With r2SCAN, we obtain for beta-Y5Mg24 an E_f of -0.06 eV per atom. When Y5Mg24 (I-43m) is measured, the formation enthalpy is -217.5 kJ/mol (calorimetry).
Calculations on FeGaAl in Pmmm, no. 47 with r2SCAN yield an E_f of -0.17 eV per atom.